First-principles data

PBE+U gives MnV5O6 [C2/m] a theoretical density of 5.27 g/cc.
HSE06 gives Rb2Pb2S3 [I213, No. 199] a theoretical direct band gap of 2.21 eV.
r2SCAN+rVV10 predicts that NaSnN [P63mc, No. 186] has a theoretical direct band gap of 1.78 eV.
r2SCAN+rVV10 predicts that wurtzite ZnS has an enthalpy of formation of -1.0 eV per atom. In the lab, ZnS (F-43m) shows a formation enthalpy of -205.98 kJ/mol (298 K, more stable of two crystalline forms).
r2SCAN+U fit to orders, Monte Carlo predicts that CoFeF6 [P2/c, No. 13] has an antiferromagnetic ordering temperature T_N by total-energy mapping of 392 K.
GGA-PBE predicts that CsCr5Te2Se6 [C2/m] has an atomic volume of 24 A^3/atom.
r²SCAN gives RbNaMn2P2 [P4/nmm, No. 129] a maximum magnetic moment on an individual atom of 3.84 μB, a magnetization of 0.00 T and an energy of the lowest non-ferromagnetic order relative to the ferromagnetic state of -492 meV per magnetic atom.
r²SCAN predicts that LiMnAuAl [F-43m, No. 216] has an enthalpy of formation of -0.4 eV per atom.
r2SCAN+rVV10 gives RhTeI [C2/m, No. 12] a net magnetization of 0.0 Bohr magnetons per atom.
the learned potential PET-MAD, at its own relaxed structure and not DFT's predicts that Hf7Ir2Pt7In4 [Amm2, No. 38] has an average atomic volume calculated with a machine-learning force field (MLFF) of 18.69 A^3/atom, a MLIP formation energy of -0.876 eV per atom and an energy relative to competing phases (MLIP) of 125 meV/atom.
r²SCAN gives Na3RhH4 [I4/mmm] (gap: HSE06, wavelength: 589, thickness: 500) a theoretical E_P at the smallest direct gap of 1.00 eV.
r²SCAN predicts that MnFeIr2 [I4/mmm, No. 139] has a theoretical density of 15.15 g/cc, a cohesive energy of the solid of 5.81 eV per atom and an electronic DOS g(E_F) of 0.689 per eV per atom.
PBE against the same mixture predicts that LiMgFeH7 [Pmn21, No. 31] (compare: mixture) has a formation energy from competing phases (GGA-PBE) of 27 meV/atom.
r²SCAN gives ellisite (Tl3AsS3) [R3m, No. 160] a bulk modulus B_0 of 19 GPa.
HSEsol gives Rb2TaO3F [I4mm, No. 107] a theoretical energy gap of 3.7 eV.
r2SCAN+rVV10 gives AcRhSi [P4/nmm, No. 129] a theoretical density of 8.13 g/cc, a formation energy with respect to competing phases of 96 meV/atom, a cohesive energy of the solid of 5.75 eV per atom and an electronic DOS g(E_F) of 0.24 per eV per atom.
r2SCANh predicts that rhombohedral BaBiO3 [R-3] has a theoretical energy gap of 1.0 eV.
r²SCAN gives TiCrGe [P-62m, No. 189] a maximum magnetic moment on an individual atom of 2.46 μB, a magnetization of 0.45 T, a magnitude of the spin polarization at the Fermi level of 6 % and an energy of the lowest non-ferromagnetic order relative to the ferromagnetic state of 91 meV per magnetic atom.
r²SCAN gives NaMgAlF6 [Pc] a bulk modulus B_0 of 71 GPa.
PBEsol+DMFT at 600 K, paramagnetic predicts that spinel CdCr2O4 [Fd-3m] has a largest single-axis instantaneous local moment from dynamical mean-field theory of 3.07 μB, a largest dynamically screened local magnetic moment along a single axis in the paramagnetic phase (DMFT) of 2.9 μB and a paramagnetic bandgap E_g calculated with DMFT of 2.9 eV.
r²SCAN gives GeVO4 [I41md, No. 109] a net magnetization of 0.0 Bohr magnetons per atom.
r2SCAN+rVV10 predicts that thenardite-type Cd2SiO4 has a bulk modulus B_0 of 135 GPa. Experimentally, Cd2SiO4 (Fddd) has a bulk modulus of 119.5 GPa (by diffraction, on a single crystal).
r2SCAN+rVV10 predicts that bcc As has an atomic volume of 19 A^3/atom. Experiment gives As (R-3m) a volume of 21.52 Å³/atom (299 K, diffraction).
r²SCAN gives Mn7Rh3 [Amm2, No. 38] a theoretical density of 8.22 g/cc, a formation energy with respect to competing phases of -4 meV/atom, a cohesive energy of the solid of 4.26 eV per atom and an electronic DOS g(E_F) of 0.33 per eV per atom.